In experiments on Y (hcp, P63/mmc), the work function is 3.1 eV (polycrystal).
Task: estimate the r2SCAN result for the (01$\bar{1}$2) face of Y [P6$_{3}$/mmc, hexagonal] (slab thickness 17.0 Å, relaxed 1×1 surface cell, interlayer spacing at the cut 1.42 Å) (remark: a lower, probably false magnetic state was set aside).
Answer: work function 2.83 eV

In experiments on TiN (Fm-3m), the work function is 4.7 eV.
Task: estimate the LDA on rescaled PBEsol geometries result for the (243) face of TiN [Fm$\bar{3}$m, cubic] (unreconstructed step, vicinal (111) with N-terminated terraces, second-lowest-energy edge in PBEsol at midway chemical potentials, least-coordinated atom N (2 neighbours), stoichiometric) (remark: not checked against measurements).
Answer: work function 6.74 eV

Experimentally, Co (hcp, P63/mmc) has a work function of 4.92 eV (He I UPS).
Task: estimate the PBEsol result for the (2$\bar{1}$$\bar{1}$0) face of Co [P6$_{3}$/mmc, hexagonal] (vicinal, unreconstructed, terrace plane: (10$\bar{1}$0), terrace termination: short d$_{12}$, edge termination: 2nd lowest PBEsol energy, min. CN: 5 (Co)) (remark: not checked against measurements).
Answer: work function 4.14 eV

Q: What does r2SCAN give for the (100) face of TiAl$_{3}$ [I4/mmm, tetragonal] (D022 structure, 15.3 Å slab, relaxed in the 1×1 cell, cut between atomic planes 1.91 Å apart, with Ti and Al outermost on both sides) (remark: r2SCAN probably overstates the clean faces' magnetism)?
A: The work function is 4.41 eV.

Experiment gives Zr (α, P63/mmc) a work function of 4.05 eV.
Task: estimate the r2SCAN result for the (0001) face of Zr [P6$_{3}$/mmc, hexagonal] (slab thickness 15.5 Å, relaxed 1×1 surface cell, interlayer spacing at the cut 2.58 Å) (remark: r2SCAN probably overstates the clean faces' magnetism).
Answer: work function 3.96 eV

Q: What does RPBE on rescaled PBEsol geometries give for the (5 4 $\bar{3}$) free surface of WSi$_{2}$ (unreconstructed, vicinal (110), C11b structure) (remark: not checked against measurements)?
A: The work function is 4.18 eV.

In the lab, Pt (Fm-3m) shows a work function of 5.3 eV (electrode metal).
Task: estimate the RPBE on rescaled PBEsol geometries result for the (132) face of Pt [Fm$\bar{3}$m, cubic] (vicinal to (111), no surface reconstruction) (remark: not checked against measurements).
Answer: work function 5.31 eV

Q: What does r²SCAN+rVV10 give for Al(111) with 25% of its top-layer atoms replaced by Pb (remark: the added element's arrangement is assumed)?
A: The work function is 3.82 eV.

Task: estimate the RPBE on rescaled PBEsol geometries result for the (11 9 -1) surface of Rh [Fm-3m] (unreconstructed, vicinal to (110)) (remark: not checked against measurements).
Answer: work function 4.42 eV

Q: What does r²SCAN+rVV10 on rescaled PBEsol geometries give for the (375) face of NiSi$_{2}$ (fluorite-type, no reconstruction, stepped surface with (111) terraces ending in a full Si-Ni-Si layer, edge termination ranked third in stability by PBEsol at the midpoint of the chemical potential range, minimum coordination number 4 (on Ni), Si-deficient by 1 atom per period with respect to the crystal and its terraces) (remark: not checked against measurements)?
A: The work function is 4.67 eV.

Task: estimate the r2SCAN result for the (111) surface of HfC [Fm-3m] (16.1 Å slab, relaxed in the 1×1 cell, cut between atomic planes 1.34 Å apart, with Hf outermost on one side and C on the other) (remark: r2SCAN probably overstates the clean faces' magnetism; may depend on the slab's thickness).
Answer: work function (on the side cut with Hf outermost) 3.69 eV and work function (on the side cut with C outermost) 5.51 eV

Task: estimate the r2SCAN result for the (110) face of TaN [Fm$\bar{3}$m, cubic] (15.5 Å slab, a cut that shares one atomic plane's atoms between the two sides, with N outermost on one side and Ta on the other, reconstructed in a cell of 3.11 × 8.79 Å) (remark: in r2SCAN the structure is unstable, or nearly so, even before it's strained; may depend on the slab's thickness; r2SCAN probably overstates the clean faces' magnetism; the clean faces are a reconstruction, which may need heat to form; the slab may have begun to change phase, so it may depend on the thickness; the slab has begun to turn into another phase).
Answer: work function (on the side cut with N outermost) 5.38 eV and work function (on the side cut with Ta outermost) 3.81 eV

Task: estimate the r2SCAN result for cleavage through a sheet of Ga on Si sites in the (111) plane of CoSi2 [Fm-3m] (fluorite-type structure, 2.05 Ga per nm² or 1 per 4 primitive cells of the plane, neutral cell, cut between atomic planes 1.53 Å apart, with Si outermost on both sides, with Ga on the relaxed surface after cleaving).
Answer: work function (of the face with Ga) 5.00 eV

Task: estimate the r2SCAN result for cleavage fracture on a (100) plane decorated with Sn_Mo substitutional defects in Mo [Im$\bar{3}$m, cubic] (Sn coverage 2.52 atoms nm⁻² or 1 per 4 primitive 1×1 cells, no net cell charge, cleavage through a 1.58 Å interlayer gap, Sn on the relaxed free surface after separation) (remark: r2SCAN probably overstates the clean faces' magnetism).
Answer: work function (of the face with Sn) 3.82 eV